{"compound": "CoIrNi2Si2", "space_group": "No. 99", "system": "same cell size and shape as IrPdNi2Si2", "method": "HSE06", "magnetic moment per atom [μ_B/atom]": 0.29}
{"compound": "FeNiPt", "space_group": "No. 107", "system": "+2.4% (110) biaxial strain", "method": "r2SCAN", "magnetic moment per atom [μ_B/atom]": 1.39}
{"compound": "GeNiY", "space_group": "No. 194", "system": "same cell size and shape as YNiSi", "method": "PBEsol", "magnetic moment per atom [μ_B/atom]": 0.00}
{"compound": "Ag2CoInPd", "space_group": "No. 156", "system": "+1.6% (0001) biaxial strain", "method": "r2SCAN+rVV10", "magnetic moment per atom [μ_B/atom]": 0.42}
{"compound": "Co4CuY5", "space_group": "No. 123", "method": "r2SCAN", "magnetic moment per atom [μ_B/atom]": 0.21}
{"compound": "FePt5", "space_group": "Cmmm", "method": "HSE06", "magnetic moment per atom [μ_B/atom]": 0.99}
{"compound": "CoFeO3", "space_group": "No. 161", "system": "same cell size and shape as TiFeO3", "method": "PBEsol", "magnetic moment per atom [μ_B/atom]": 0.00}
{"compound": "Co2FeAl", "space_group": "Fm-3m", "system": "-3.6% uniaxial strain along [001]", "method": "MVS", "magnetic moment per atom [μ_B/atom]": 1.34, "expt.": "unstrained Co2FeAl (Heusler, Fm-3m): saturation moment per atom 1.3 μB"}
{"compound": "CoMn4Ni3", "space_group": "No. 229", "method": "HSE06", "magnetic moment per atom [μ_B/atom]": 2.39}
{"compound": "InMn", "space_group": "No. 221", "method": "HSE06", "remark": "not the ground state", "magnetic moment per atom [μ_B/atom]": 0.00}
{"compound": "AlCoGe", "space_group": "No. 129", "system": "-1% (110) biaxial strain", "method": "PBEsol", "magnetic moment per atom [μ_B/atom]": 0.13}
{"compound": "Cu2MnSiSe4", "space_group": "I-42m", "method": "LC-ωPBE", "magnetic moment per atom [μ_B/atom]": 0.62}
{"compound": "AlFe", "space_group": "No. 63", "method": "r2SCAN", "magnetic moment per atom [μ_B/atom]": 1.06}
{"compound": "RhTi3", "space_group": "No. 225", "method": "PBEsol", "remark": "not the ground state", "magnetic moment per atom [μ_B/atom]": 0.13}
{"compound": "Sr2CrNbO6", "space_group": "C2/m", "system": "at 2 GPa", "method": "HSE06", "remark": "not the ground state", "magnetic moment per atom [μ_B/atom]": 0.30}
{"compound": "Ba2O9V3", "space_group": "No. 4", "method": "HSE06", "magnetic moment per atom [μ_B/atom]": 0.07}
{"compound": "CrO2Sn", "space_group": "No. 194", "system": "-0.75% (11-20) biaxial strain", "method": "r2SCAN", "magnetic moment per atom [μ_B/atom]": 0.74}
{"compound": "Sm2ZnGa", "space_group": "P4/mmm", "method": "PBEsol+SOC", "magnetic moment per atom [μ_B/atom]": 2.95}
{"compound": "Co2FeSi", "space_group": "No. 225", "method": "r2SCAN", "magnetic moment per atom [μ_B/atom]": 1.50, "expt.": "saturation moment per atom 1.468 μB"}
{"compound": "CdMn2O6Ti", "space_group": "No. 146", "method": "PBEsol+U", "magnetic moment per atom [μ_B/atom]": 0.80}
{"compound": "L12 CrPd3", "space_group": "No. 221", "method": "r2SCAN", "remark": "not the ground state", "magnetic moment per atom [μ_B/atom]": 0.80}
{"compound": "Ni5Sn", "space_group": "No. 65", "method": "AM05", "magnetic moment per atom [μ_B/atom]": 0.14}
{"compound": "CoFe2Ge", "space_group": "No. 123", "system": "+1% (100) biaxial strain", "method": "LDA (VWN)", "magnetic moment per atom [μ_B/atom]": 1.31, "expt.": "unstrained CoFe2Ge (F-43m): saturation moment per atom 1.35 μB (polycrystal, 5 K, SQUID magnetometry at 5 T)"}
{"compound": "Hf2S2Se4V", "space_group": "No. 5", "method": "r2SCAN", "magnetic moment per atom [μ_B/atom]": 0.12}